SiGe5N8 (I-4), +0.75% biaxial strain in the (001) plane by PET-MAD-S 1.6 (machine-learned potential) -> cell volume per atom 11.0 Å³ per atom
trigonal ordered Ga0.5Al0.5As0.5Sb0.5 (P3m1) by DFT (PBE) -> cell volume per atom 26.8 Å³ per atom
EuO (Fm-3m), +1% uniaxial strain along [111] by LAK -> cell volume per atom 16.9 Å³ per atom; vs measured: unstrained EuO (Fm-3m): volume 17.01 Å³/atom (diffraction)
h-BN, biaxially strained by -3% in the (0001) plane by r2SCAN+rVV10 -> cell volume per atom 8.3 Å³ per atom; vs measured: unstrained BN (P63/mmc): volume 9.04 Å³/atom (diffraction)